Compound & Space group & lab value & Functional & Remark & Result \\
\hline
Ra$_2$YPuO$_6$ & Fm-3m & - & r2SCAN & - & theoretical E$_g$^dir 1.07 eV; theoretical band gap including spin-orbit coupling 1.33 eV \\
TlGdW$_2$O$_8$ & P-3m1 & - & HSE06 & - & theoretical E$_g$^dir 5.73 eV; theoretical band gap including spin-orbit coupling 5.59 eV \\
BiNbO4 & C2 & BiNbO4 (phase not stated): band gap = 3.5 eV; BiNbO4 (P-1): optical gap = 3.36 eV (at an unstated temperature, by diffuse reflectance, on a polycrystal) & HSE06 & - & theoretical E$_g$^dir 4.46 eV; theoretical band gap including spin-orbit coupling 3.45 eV; theoretical minimum direct band gap with spin-orbit coupling 3.99 eV \\
Pb(SCN)Cl & Pnma & - & HSE06 & - & theoretical E$_g$^dir 4.02 eV; theoretical band gap including spin-orbit coupling 3.34 eV; theoretical minimum direct band gap with spin-orbit coupling 3.38 eV \\
NASICON-type NaSn$_2$(PO$_4$)$_3$ & R-3 & - & HSE06 & - & theoretical E$_g$^dir 5.82 eV; theoretical band gap including spin-orbit coupling 5.77 eV; theoretical minimum direct band gap with spin-orbit coupling 5.82 eV \\
C12H10Dy2O16 & P-1 & - & HSE06 & 4f levels left out & theoretical E$_g$^dir 4.72 eV \\
LiIrF$_6$ & R-3 & - & HSE06 & - & theoretical E$_g$^dir 1.93 eV \\
Sr$_3$LaMn$_2$Ti$_2$O$_{12}$ & R-3m & - & HSE06 & - & theoretical E$_g$^dir 1.97 eV \\
CuAsS$_2$ & R-3 & - & HSE06 & - & theoretical E$_g$^dir 2.02 eV; theoretical band gap including spin-orbit coupling 1.77 eV \\
RbNa(O2)2 & P-1 & - & HSE06 & - & theoretical E$_g$^dir 2.19 eV \\
GaVO$_4$ & C2/m & - & GW (G0W0 from r2SCAN) & - & theoretical E$_g$^dir 4.09 eV; quasiparticle weight at the valence band maximum 0.73; QP renormalization factor Z$_{CBM}$ 0.72; theoretical band gap including spin-orbit coupling 4.00 eV; theoretical minimum direct band gap with spin-orbit coupling 4.08 eV \\
BaW$_2$TeO$_9$ & P2$_1$ & - & HSE06 & - & theoretical E$_g$^dir 4.77 eV; theoretical band gap including spin-orbit coupling 4.55 eV; theoretical minimum direct band gap with spin-orbit coupling 4.68 eV \\
Na$_2$LiMnH$_6$ & Fm-3m & - & HSE06 & - & theoretical E$_g$^dir 2.92 eV \\
spinel Lu$_2$CdSe$_4$ & - & - & HSE06 & - & theoretical E$_g$^dir 1.51 eV; theoretical band gap including spin-orbit coupling 1.34 eV; theoretical minimum direct band gap with spin-orbit coupling 1.34 eV \\
Na$_2$WS$_4$ & I-42m & - & HSE06 & - & theoretical E$_g$^dir 2.05 eV; theoretical band gap including spin-orbit coupling 2.05 eV; theoretical minimum direct band gap with spin-orbit coupling 2.05 eV \\
C$_6$H$_{18}$N$_4$O$_6$ & P2$_1$/c & - & HSE06 & - & theoretical E$_g$^dir 5.69 eV; theoretical band gap including spin-orbit coupling 5.67 eV \\
NiRuSe$_4$ & P2$_1$/c & - & HSE06 & - & theoretical E$_g$^dir 1.03 eV \\
GdTeAt & Pmmn & - & r2SCAN+rVV10 & - & theoretical E$_g$^dir 1.75 eV; theoretical band gap including spin-orbit coupling 1.18 eV \\
Cs2IrBrCl5 & I4mm & - & HSE06 & - & theoretical E$_g$^dir 1.38 eV \\
Nb$_2$FeNiSn$_2$ & I-42d & - & HSE06 & - & theoretical E$_g$^dir 1.21 eV; theoretical band gap including spin-orbit coupling 0.62 eV; theoretical minimum direct band gap with spin-orbit coupling 1.20 eV \\
Sc$_2$TeS$_2$ & Immm & - & GW (G0W0 from r2SCAN) & - & theoretical E$_g$^dir 2.43 eV; quasiparticle weight at the valence band maximum 0.76; QP renormalization factor Z$_{CBM}$ 0.74; theoretical band gap including spin-orbit coupling 1.91 eV; theoretical minimum direct band gap with spin-orbit coupling 2.35 eV \\
HgNiO$_2$ & R-3m & - & HSE06 & - & theoretical E$_g$^dir 2.35 eV; theoretical band gap including spin-orbit coupling 2.19 eV \\
K$_2$HBO$_2$ & Cmc2$_1$ & - & HSE06 & - & theoretical E$_g$^dir 6.24 eV; theoretical band gap including spin-orbit coupling 6.17 eV \\
BaMg$_2$F$_8$ & C2/m & - & HSE06 & - & theoretical E$_g$^dir 4.11 eV; theoretical band gap including spin-orbit coupling 3.95 eV \\